{"formula": "L12 FeNi₃", "sg": "No. 221", "case": "biaxial ε∥ = +2%, (001) plane", "xc": "EAM (force field)", "volume [Å³/atom]": 11, "measured": "unstrained FeNi3 (Pm-3m): volume = 11.14 Å³/atom (diffraction)"}